{"formula": "rutile HfO2", "sg": "P42/mnm", "xc": "PBE", "remark": "doubtful: it includes the strain energy of another functional's geometry", "formation energy [eV atom⁻¹]": -3.5, "measured": "HfO2 (P21/c): formation enthalpy -1145 kJ/mol (298 K, Barin thermochemical tables)"}
{"formula": "InB2P3", "sg": "Imm2", "case": "(100) surface, 6.8 Å film", "xc": "PBEsol+D3(BJ)", "ionisation energy [eV]": 5.3}
{"formula": "GeAsSe", "case": "neutral Se vacancy in a sheet, 24-atom cell", "xc": "PBE+D3(BJ)", "remark": "doubtful", "ionisation energy [eV]": 5.5}
{"formula": "CaF2", "sg": "Fm-3m", "case": "O substituting for F, 1 in 32", "xc": "r2SCAN0+D4", "calculated largest gap near E_F [eV]": 7.484, "calculated energy gap between occupied and unoccupied states [eV]": 0.000, "total spin moment per cell [μ_B]": 1, "maximum local spin moment [μ_B]": 0.906, "measured": "undoped CaF2 (Fm-3m): band gap 12.0 eV (298 K)"}
{"formula": "Zr2Zn4SiGeN8", "sg": "P1", "xc": "PBE", "conduction-band effective mass [m₀]": 0.39}
{"formula": "Zr", "sg": "Fm-3m", "case": "(001) surface, 11.2 Å film", "xc": "LDA", "remark": "doubtful: it includes the strain energy of another functional's geometry", "E_surf [J m⁻²]": 1.6, "measured": "Zr (α (hcp), P63/mmc): mean surface energy 1.9 J/m²"}
{"formula": "TiMo", "sg": "Cmmm", "case": "(010) surface, 21.0 Å film", "xc": "r2SCAN", "work function [eV]": 4.7}
{"formula": "MoZrS4", "sg": "P-6m2", "case": "substitutional tungsten on the molybdenum site (WMo), 1 in 4", "xc": "rev-vdW-DF2", "substitution energy [eV]": 0.2}
{"formula": "HgCd5S6", "sg": "P3m1", "case": "neutral mercury on the cadmium site (HgCd) (site 3 of 5), 36-atom cell, from the pure elements", "xc": "PET-MAD-S 1.6 (machine-learned potential)", "defect formation energy [eV]": 1.2}
{"formula": "GeSiO4", "sg": "P21/c", "case": "(010) surface, 4.3 Å film", "xc": "PBEsol", "⟨d_NN⟩ [Å]": 1.741, "film thickness t from the outermost nuclear positions [Å]": 4.011, "minimum interatomic distance [Å]": 1.703}
{"formula": "ZnHgSSe", "sg": "P3m1", "case": "(11-20) surface, 6.2 Å film", "xc": "PBE", "conduction band minimum below the vacuum level [eV]": 4.3}
{"formula": "ZnPS3", "sg": "C2/m", "xc": "PBE+D3(BJ)", "a [Å]": 5.924, "unit-cell edge length b [Å]": 10.26, "unit cell dimension c [Å]": 6.647, "measured": "a = 5.97 Å (on the paper's own axes)"}
{"formula": "PdPb2", "sg": "I4/mcm", "case": "(101) surface, 11.1 Å film", "xc": "r2SCAN", "remark": "doubtful: it includes the strain energy of another functional's geometry", "E_surf [J m⁻²]": 0.5}
{"formula": "NiAl3", "sg": "R-3m", "case": "(11-20) surface, 8.6 Å film", "xc": "PBE", "E_surf [J m⁻²]": 1.2}
{"formula": "wurtzite BeSe", "sg": "P63mc", "case": "(11-20) surface, 3.7 Å film", "xc": "PBE", "conduction band minimum below the vacuum level [eV]": 2.7}
{"formula": "HfPdSi", "sg": "Pnma", "case": "Ga substituting for Si, 1 in 8", "xc": "rev-vdW-DF2", "remark": "doubtful: it includes the strain energy of another functional's geometry", "substitution energy [eV]": 0.7}
{"formula": "GaAl5N4P2", "sg": "P31m", "xc": "PBEsol", "ρ [g/cm³]": 3.324, "⟨d_NN⟩ [Å]": 1.972, "a [Å]": 5.837, "unit cell dimension c [Å]": 5.463, "average distance between P and its 4 nearest neighbours [Å]": 2.278}
{"formula": "Al2InSrSb", "sg": "P3m1", "case": "(11-20) surface, 4.5 Å film", "xc": "LDA", "conduction band minimum below the vacuum level [eV]": 3.7}
{"formula": "pyrite-type PdSb2", "xc": "PBEsol", "mean atomic volume [Å³ per atom]": 22, "measured": "volume 22.51 Å³/atom (diffraction)"}
{"formula": "InScY2N4", "sg": "Cm", "xc": "PBE", "lowest zone-centre optic mode frequency (negative when imaginary) [cm⁻¹]": 101.7}
{"formula": "SnHf2SiO8", "sg": "P-1", "xc": "PBE", "remark": "doubtful: the cell and its end members may not have kept one structure", "ΔH_mix relative to Sn3SiO8 (R-3) and Hf3SiO8 (R-3) [meV atom⁻¹]": -4.685}
{"formula": "SnHfO4", "case": "(010)-cut slab, about 7 Å thick ({100} on the underlying tetragonal axes), with S for the outermost O", "xc": "optB88-vdW", "conduction band minimum below the vacuum level [eV]": 5.8}
{"formula": "InCo3BiS2", "sg": "R-3m", "case": "Ge substituting for Bi, 1 in 4", "xc": "PBEsol", "DOS within ~0.4 eV of E_F [states/eV per atom]": 0.573, "spin polarization P close to the Fermi level [%]": 3.36, "total spin moment per cell [μ_B]": 2.149, "maximum local spin moment [μ_B]": 0.219}
{"formula": "polar orthorhombic ZrO2", "case": "(010) surface, 10.1 Å film", "xc": "rigid-ion Morse (force field)", "E_surf [J m⁻²]": 2.8, "measured": "ZrO2 (monoclinic, P21/c): mean surface energy 1.9 J/m² (surface enthalpy, derived from experimental data)"}
{"formula": "ZrHfGeSiO8", "sg": "I-4", "xc": "HSE06@PBE", "calculated E_gap [eV]": 6.2}
{"formula": "Ge2C3Si3", "sg": "P3m1", "xc": "PBE", "mean atomic volume [Å³ per atom]": 14}
{"formula": "L10 PtFe", "case": "neutral platinum-site vacancy (VPt), 32-atom cell", "xc": "PBEsol", "DOS within ~0.4 eV of E_F [states/eV per atom]": 0.825, "spin polarization P close to the Fermi level [%]": -38.25, "total spin moment per cell [μ_B]": 51.89, "maximum local spin moment [μ_B]": 2.906}
{"formula": "ordered ZnS0.25Se0.75", "sg": "R3m", "case": "(11-20) surface, 9.8 Å film", "xc": "PBEsol", "conduction band minimum below the vacuum level [eV]": 3.8}
{"formula": "CoMnHf2", "sg": "P4/mmm", "xc": "PBEsol", "a [Å]": 3.112, "unit cell dimension c [Å]": 6.170, "ρ [g/cm³]": 13.08, "⟨d_NN⟩ [Å]": 2.682, "minimum interatomic distance [Å]": 2.676}
{"formula": "Ba2HF3", "sg": "R3m", "case": "(11-20) surface, 6.6 Å film", "xc": "PBE0@PBE", "calculated lowest direct band-gap energy E_dir [eV]": 4.690}
{"formula": "tetragonal rutile VO2", "case": "(100) surface, 6.9 Å film", "xc": "LDA", "DOS within ~0.2 eV of E_F [states/eV per atom]": 0.455, "spin polarization P close to the Fermi level [%]": 73.81, "maximum local spin moment [μ_B]": 1.581}
{"formula": "Zr2BC", "sg": "R-3m", "case": "(10-10) surface, 4.8 Å film", "xc": "WC", "remark": "doubtful: it includes the strain energy of another functional's geometry", "E_surf [J m⁻²]": 2.7}